Computed values

orthorhombic HfSrO3 [Pnma, #62] was studied in AM05, where its volume equals 13.6 Å³ per atom. Within r2SCAN meta-GGA, orthorhombic SiS2 is found to have a lattice constant a of 5.783 Å, a lattice constant b of 9.926 Å and a lattice constant c of 5.550 Å. Experimentally, SiS2 (Ibam) has a = 5.564 Å (structure determination, on the paper's own axes). GaBa2Se4 [P21/c, #14] was studied in r²SCAN+D3, where its volume equals 30.4 Å³ per atom. brown phase CuNd2BaO5 was studied in HSE06 hybrid DFT, where its electronic permittivity equals 4.44. Within HSE06, corrected for spin-orbit coupling, α-LiIO3 is found to have a calculated least direct gap of 5.38 eV. TeCl4 [C2/c, #15] was studied in r²SCAN+rVV10, corrected for spin-orbit coupling, where its energy of formation equals -0.79 eV per atom. Measurements on TeCl4 (C2/c) find a formation enthalpy of -326.4 kJ/mol (298 K). Within rVV10, Ir2S3 [Pbcn, #60] is found to have a volume of 16.6 Å³ per atom. Li2B4O7 [I41cd, #110] was studied in vdW-DF3-opt2, where its energy of formation equals -2.56 eV per atom. Experiment gives it a formation enthalpy of -3377 kJ/mol (tetragonal). Mn2SrAs2 [P-3m1, #164] was studied in B3LYP (remark: in its own antiferromagnetic order), where its net moment equals 0.00 μB per atom. CeB6 [Pm-3m, #221] was studied in r²SCAN+rVV10, where its energy of formation equals -0.58 eV per atom. Measurements on it find a formation enthalpy of -351.6 kJ/mol, or -0.5206 eV/atom (298 K). La4Ni3O10 [Cmce] was studied in PBE+D3, where its spin moment of Ni equals 0.87 μB. Within revPBE+D3, LaPd2As2 [I4/mmm] is found to have an energy of formation of -0.93 eV per atom. Within HSEsol, Fe3Al2Si4 [Cmcm] is found to have a spin moment of Fe of 0.00 μB. rhombohedral Bi was studied in optB88-vdW, where its longitudinal speed of sound equals 2.36 km/s, its transverse speed of sound equals 1.25 km/s and its Debye temperature equals 120 K. As measured, it has a longitudinal speed of sound of 2200 m/s (polycrystal), a transverse speed of sound of 1.1 km/s (293 K, isotropic solid) and a Debye temperature of 119 K (rhombohedral). InSb2Se4Br [C2/m, #12] was studied in MS2, where its energy of formation equals -0.41 eV per atom. monoclinic CrS was studied in PET-OMat (a learned potential that was trained on PBE), at its own relaxed structure and not DFT's (remark: in space group P6_3/mmc), where its volume equals 14.9 Å³ per atom. When CrS (P63/mmc) is measured, the volume is 14.81 Å³/atom (diffraction). Pb7O7BBr3 [C2/c, #15] was studied in LAK, where its volume equals 23.1 Å³ per atom. When it is measured, the volume is 21.17 Å³/atom (293 K, diffraction). Within RPBE, B1 LiCl (remark: without LO-TO splitting) is found to have a top optical phonon of 130 cm⁻¹. Experimentally, LiCl (Fm-3m) has a highest zone-centre phonon of 201 cm⁻¹ (film, far-infrared transmission). Within DFT (PBEsol), ferruccite (NaBF4) [Cmcm, #63] is found to have an energy of formation of -2.97 eV per atom. In the lab, it shows a formation enthalpy of -1844.7 kJ/mol (298 K). Pt3Tm [Pm-3m, #221] was studied in optB86b-vdW (remark: 4f moments left out), where its net moment equals 0.00 μB per atom. Within BLYP, MnPS3 [C2/m] (remark: it relaxed far from the starting structure; in its own antiferromagnetic order) is found to have a net moment of 0.00 μB per atom. Within RPA, gamma-CuCl (using the r²SCAN-relaxed structure) is found to have a bulk modulus of 55 GPa. When it is measured, the bulk modulus is 39.33 GPa (zincblende, single crystal, adiabatic, ultrasonic pulse). Ba2GdInTe5 [Cmc21] was studied in r²SCAN+rVV10, where its spin moment of Gd equals 7.02 μB. ScRh3 [Pm-3m] was studied in vdW-DF2, where its volume equals 16.4 Å³ per atom. In the lab, it shows a volume of 14.81 Å³/atom (diffraction).